{"compound": "KOH", "space_group": "Cmc21", "method": "r²SCAN+rVV10", "magnetic moment [μB per atom]": 0.00}
{"compound": "orthorhombic Sb2Se3", "space_group": "Pnma", "method": "HSE06 with spin-orbit coupling where it matters, over all directions", "average electron effective mass [m_0]": 0.38, "observed": "electron mass = 2.2 m_e"}
{"compound": "Hf2Zr2CuAu", "space_group": "No. 123", "method": "r2SCAN", "mass per unit volume [g/cm^3]": 11.15, "energy above the convex hull of competing phases [meV atom⁻¹]": 18, "cohesive energy of the solid [eV per atom]": 5.53, "DOS at the Fermi level [per eV per atom]": 0.52}
{"compound": "ordered BeSe0.8S0.2", "space_group": "No. 115", "system": "temperature: 300", "method": "Boltzmann equation in PET-MAD, on a structure that the potential relaxed and DFT didn't", "4ph share of the total scattering rate of heat-carrying phonons at 300 K (phonon BTE with an ML potential) [%]": 6.4, "Λ at κ_cum/κ_L = 0.5 (MLP-based phonon BTE, 300 K) [nm]": 124.3, "κ_lat (a axis, 300 K, MLIP-BTE) [W m⁻¹ K⁻¹]": 68.12, "lattice thermal conductivity along the b axis at 300 K from the Boltzmann transport equation with a machine-learning potential [W m⁻¹ K⁻¹]": 68.12, "phonon thermal conductivity along the c axis at 300 K from the BTE with an ML potential [W m⁻¹ K⁻¹]": 36.84}
{"compound": "Rh3Te4", "space_group": "P63/mmc", "method": "vdW-DF-cx", "average volume per atom [Å^3/atom]": 21.6}
{"compound": "ordered LiHf0.5Ti0.5IrGe0.5Si0.5", "space_group": "No. 160", "method": "r2SCAN", "bulk modulus K [GPa]": 173}
{"compound": "Cs3CuSiTe4", "space_group": "No. 19", "system": "temperature: 300", "method": "r2SCAN", "lattice thermal conductivity along the c axis at 300 K (BTE, r2SCAN) [W m⁻¹ K⁻¹]": 0.26}
{"compound": "As2Se2S", "space_group": "No. 166", "method": "HSE06+D3, of the electrons alone, at long wavelengths", "refractive index anisotropy (Δn)": 1.605, "index of refraction": 5.024, "observed": "As2Se2S (amorphous): refractive index = 2.7 (at 1550 nm)"}
{"compound": "Sn4AsSe3", "space_group": "R-3m", "method": "r²SCAN+rVV10", "magnetic moment [μB per atom]": 0.00}
{"compound": "La2ZnSnO6", "space_group": "No. 14", "method": "HSE06", "average volume per atom [Å^3/atom]": 13.1}
{"compound": "Li2MoO4", "space_group": "Fd-3m", "method": "PBEsol", "formation enthalpy [eV per atom]": -2.18, "observed": "Li2MoO4 (R-3): formation enthalpy = -1520 kJ/mol, or -2.251 eV/atom (298.15 K, National Bureau of Standards evaluation of thermochemical measurements)"}
{"compound": "RhB(11-22) surface", "space_group": "No. 187", "method": "r2SCAN", "work function [eV]": 4.52}
{"compound": "Bi2Ru2O7(3 3 1) surface", "space_group": "No. 227", "method": "r2SCAN", "γ_surf [J/m2]": 0.94}
{"compound": "Na7LuSeS", "space_group": "No. 156", "method": "r2SCAN", "shear modulus of elasticity [GPa]": 7, "Young's modulus E [GPa]": 18}
{"compound": "K2ZnV2O7", "space_group": "No. 113", "system": "temperature: 300", "method": "Boltzmann equation in the hybrid HSE06", "directionally averaged HSE06 κ_L at 300 K [W m⁻¹ K⁻¹]": 0.93, "min. principal κ_L (300 K, BTE, HSE06) [W m⁻¹ K⁻¹]": 0.57, "lattice thermal conductivity anisotropy ratio κ_max/κ_min at 300 K (BTE, HSE06)": 1.96, "average phonon linewidth as a percentage of frequency at 300 K from a BTE calculation at the HSE06 level [%]": 5.99, "off-diagonal share of the lattice thermal conductivity at 300 K in an HSE06 BTE calculation [%]": 39.85}
{"compound": "LaB3O6", "space_group": "No. 146", "method": "HSE06", "formation enthalpy [eV per atom]": -2.86}